First-principles data

Ge2SbGaTe5 (No. 156), biaxially strained by -1.5% in the (0001) plane
functional: rev-vdW-DF2
out-of-plane strain ε⊥ for the (0001) orientation: 1.617 %

Ca2SeSO6 (Pmn21), +2.4% biaxial strain in the (001) plane
functional: PBE
volume: 14.9 Å^3/atom

Cs2RbBiH6 (No. 225)
functional: PET-MAD-S 1.6 (machine-learned potential)
Voigt–Reuss–Hill shear modulus: 9.53 GPa
VRH Young's modulus: 23.80 GPa
C11: 37.01 GPa
C12: 5.14 GPa
C44: 6.67 GPa
Poisson's ratio νH in the Hill approximation: 0.248

HfTa2NbC4 (No. 25)
functional: r2SCAN
unit-cell edge length a: 3.189 Å
b: 4.500 Å
lattice parameter c: 6.386 Å
density ρ: 12.35 g/cm^3
average nearest-neighbor distance: 2.237 Å

MgZnSc4O8 (F-43m)
functional: PBE
remark: doubtful: it includes the strain energy of another functional's geometry
formation enthalpy: -3.09 eV/atom

Al3P2Sb (No. 156)
functional: PBE
formation enthalpy: -0.40 eV/atom

Li3SiC2 (No. 44)
functional: PET-MAD-S 1.6 (machine-learned potential)
volume: 15.1 Å^3/atom

Sr2HfRuO6 (No. 127), biaxially strained by +2% in the (001) plane
functional: r2SCAN
out-of-plane strain ε⊥ for the (001) orientation: -1.114 %

TaSi3C4 (No. 156)
functional: r2SCAN
volume: 11.3 Å^3/atom

NbW4 (Fmmm), -3% uniaxial strain along [010]
functional: PBEsol
longest center-to-vertex distance in the Nb coordination polyhedron: 2.829 Å
average lateral strain: 0.992 %

SrMn2As2 (No. 164), biaxially strained by +2% in the (0001) plane
functional: r2SCAN
remark: not the ground state
total magnetic moment per atom: 1.68 Bohr magnetons per atom

Ba2MnFeO6 (No. 123), -2.4% strain along the [100] axis, no transverse cell relaxation
functional: PBEsol
electronic density of states near the Fermi level (within about 0.2 eV): 0.350 states/eV per atom
spin polarization near the Fermi level: 53.68 %
tension-positive uniaxial stress: -7.250 GPa

PdAgCoIn (P3m1)
functional: PBE
average vF: 2.667 10⁵ m/s

Pb3Sn3S5Se (No. 8), biaxially strained by -4.5% in the (001) plane
functional: LDA
volume: 23.4 Å^3/atom

CaPb3I8, freestanding sheet, biaxial strain ε∥ = +0.75%
functional: PBE
E_vac − E_VBM: 6.50 eV

TaMo3S6Se2 (No. 6), biaxially strained by -1% in the (001) plane
functional: PBE+D3(BJ)
unit-cell edge length a: 5.524 Å
b: 3.190 Å
lattice parameter c: 12.19 Å
density ρ: 6.330 g/cm^3
average nearest-neighbor distance: 2.426 Å
minimum first-shell distance around Ta: 2.426 Å

HfNbCSi (R3m)
functional: PBE
formation enthalpy: -0.58 eV/atom

rock-salt CaO (Fm-3m)
functional: TPSS
volume: 14.0 Å^3/atom
experimental value: volume 13.94 Å³/atom (298 K, diffraction)

Cd4S3Se (Cm), at 4 GPa
functional: PBE
longest center-to-vertex distance in the Se coordination polyhedron: 2.612 Å
ΔV/V0: -6.481 %

TiAl3O6 (No. 146)
functional: PBEsol
formation enthalpy: -3.02 eV/atom

ZnGePAs (No. 156)
functional: PBEsol
volume: 21.2 Å^3/atom

Mg2Cd2SeTe3 (No. 8), uniaxially strained by -0.8% along [001]
functional: r2SCAN
strain energy per atom: 0.277 meV atom⁻¹
tension-positive uniaxial stress: -0.307 GPa

TlAlO2 (No. 227), cell parameters taken from CsAlO2
functional: PBEsol
calculated Eg^dir: 2.317 eV

K4AgAuSbAs (No. 8)
functional: PBEsol+D3
directionally averaged hole effective mass (harmonic mean): 1.354 m₀